DFT results

Sc6WO12 [R-3] (-2% uniaxial strain along [1-100]) was studied in DFT (r2SCAN), where its cell volume per atom equals 11.3 Å^3/atom. Experiment gives unstrained Sc6WO12 (R-3) a volume of 11.64 Å³/atom (diffraction).
CuSbAs2 [I-42d] (-3% biaxial strain in the (001) plane) was studied in DFT (r2SCAN), where its cell volume per atom equals 23.5 Å^3/atom.